Calculated properties

Q: What does MACE-MPA-0 (machine-learned potential) give for ZrTi3Pb2O4 (No. 38)?
A: The formation energy per atom is -1.95 eV per atom.

Task: estimate the r²SCAN+rVV10+SOC result for Be2Ge2P3As (No. 5).
Answer: formation energy per atom -0.31 eV per atom

Task: estimate the HSE06 result for C4SiGe5 (Cm).
Answer: formation energy per atom 0.61 eV per atom

Task: estimate the PBEsol result for In6P5As (C222).
Answer: formation energy per atom -0.21 eV per atom

Q: What does PBEsol give for NbPtGe (No. 186)?
A: The formation energy per atom is -0.50 eV per atom.

Q: What does HSE06 give for NbZr2SiC4 (No. 156)?
A: The formation energy per atom is -0.08 eV per atom.

Task: estimate the r²SCAN result for VNi (No. 65).
Answer: formation energy per atom -0.10 eV per atom

Task: estimate the r²SCAN result for Ag4Au2TaNbSe4S4 (Pmm2).
Answer: formation energy per atom -0.50 eV per atom

Task: estimate the PBEsol result for Cd3HgS3Te (Pc).
Answer: formation energy per atom -0.46 eV per atom

Task: estimate the LDA result for BaBePH (No. 156) (remark: doubtful: it includes the strain energy of another functional's geometry).
Answer: formation energy per atom -0.76 eV per atom

Task: estimate the HSE06 result for ScNi2P2 (No. 164) (remark: doubtful: it includes the strain energy of another functional's geometry).
Answer: formation energy per atom -0.93 eV per atom

Task: estimate the SCAN+rVV10 result for BaCdO2 (No. 152).
Answer: formation energy per atom -2.06 eV per atom

Q: What does BLYP give for Mg3ZrTi2N6 (No. 12)?
A: The formation energy per atom is -1.37 eV per atom.

Q: What does LDA give for Pd6In3HfGa2 (No. 65) (remark: doubtful: it includes the strain energy of another functional's geometry)?
A: The formation energy per atom is -0.61 eV per atom.

Task: estimate the SCAN result for B2Al2NAs2P (No. 1) (remark: doubtful: it includes the strain energy of another functional's geometry).
Answer: formation energy per atom -0.36 eV per atom

Q: What does LDA give for MgGa2SnN4 (No. 121) (remark: doubtful: it includes the strain energy of another functional's geometry)?
A: The formation energy per atom is -0.64 eV per atom.

Task: estimate the MACE-MPA-0 (machine-learned potential) result for Ag4Sn (No. 87).
Answer: formation energy per atom -0.02 eV per atom

Task: estimate the SevenNet-0 (machine-learned potential) result for C15 TiCo2 (No. 227).
Answer: formation energy per atom -0.36 eV per atom

Q: What does LDA give for Cs2SeF2BrCl3 (No. 42)?
A: The formation energy per atom is -1.72 eV per atom.

Q: What does RPA@r²SCAN give for CaOs2As2 (I4/mmm)?
A: The formation energy per atom is -0.27 eV per atom.

Task: estimate the LDA result for Cr2SiMoC4 (No. 156) (remark: doubtful: it includes the strain energy of another functional's geometry).
Answer: formation energy per atom 0.45 eV per atom

Task: estimate the PET-OMat-S+D3(BJ) (machine-learned potential) result for Cd4Hg2STe5 (No. 156).
Answer: formation energy per atom -0.27 eV per atom

Task: estimate the SOGGA result for TiRu (P4/mmm).
Answer: formation energy per atom -0.74 eV per atom
Experimentally, TiRu (Pm-3m) has a formation enthalpy of -154 kJ/mol (by calorimetry).

Q: What does r²SCAN+rVV10 give for ReTiMo2Te8 (No. 25)?
A: The formation energy per atom is -0.27 eV per atom.

Task: estimate the r²SCAN result for InGa3Al2P6 (No. 21).
Answer: formation energy per atom -0.56 eV per atom

Task: estimate the PBEsol result for Pt3Pd3Ag3InGa2 (Cmm2).
Answer: formation energy per atom -0.36 eV per atom

Task: estimate the PET-MAD-S 1.6 (machine-learned potential) result for FrCsPtH2 (No. 63) (remark: doubtful: it relaxed to a cell whose proportions differ from the given one's by over 8%).
Answer: formation energy per atom -0.38 eV per atom

Task: estimate the r²SCAN result for LaTaNbRu3 (No. 139).
Answer: formation energy per atom -0.33 eV per atom

Q: What does PBEsol give for TaVW2 (No. 44)?
A: The formation energy per atom is -0.06 eV per atom.

Q: What does AM05 give for CaTiSb2 (R3m)?
A: The formation energy per atom is -0.62 eV per atom.

Task: estimate the r²SCAN+rVV10 result for YSc2In3Te6 (C2/m).
Answer: formation energy per atom -1.05 eV per atom

Task: estimate the r²SCAN+SOC result for SrSnPbTe3 (No. 44).
Answer: formation energy per atom -0.87 eV per atom